First-principles data

crystal, space group, system, measured, method, remark, result
palladium silicide (Pd2Si), #225, -, -, LAK, -, average DOS within approximately ±0.2 eV of the Fermi level 0.582 states/eV per atom; mean Fermi velocity ⟨vF⟩ 5.973 10⁵ m/s
gamma-TiCu, P4/nmm, -2% uniaxial strain along [001], -, DFT (PBE), -, calculated Eg 0.0 eV
ordered Nb0.8Ta0.2N, #166, -, -, r2SCAN meta-GGA, doubtful: it includes the strain energy of another functional's geometry, formation energy -1.1 eV atom⁻¹
indium telluride (InTe), #194, -0.8% uniaxial strain along [11-20], unstrained InTe (Fm-3m): volume 29.22 Å³/atom (diffraction), CHGNet 0.3.0+D3(BJ) (machine-learned potential), -, volume 35 A^3/atom
ordered W0.25Mo0.75S0.5Te1.5, #44, -2.25% uniaxial strain along [100], -, rev-vdW-DF2, -, first-shell S bond distance (max.) 2.441 angstrom; average strain perpendicular to the loading direction 0.466 %
ordered W0.25Mo0.75N, #44, -, -, DFT-LDA, -, average DOS within approximately ±0.2 eV of the Fermi level 0.517 states/eV per atom
ordered In0.75Ga0.25Se, #156, +1% uniaxial strain along [11-20], -, PBE+D3(BJ), doubtful: the gap is so narrow that the bands may be inverted, directionally averaged hole effective mass (harmonic mean) 0.102 m₀
ordered Hf0.5Zr0.5N, #187, -, -, PET-OMAD-S (machine-learned potential), -, volume 12 A^3/atom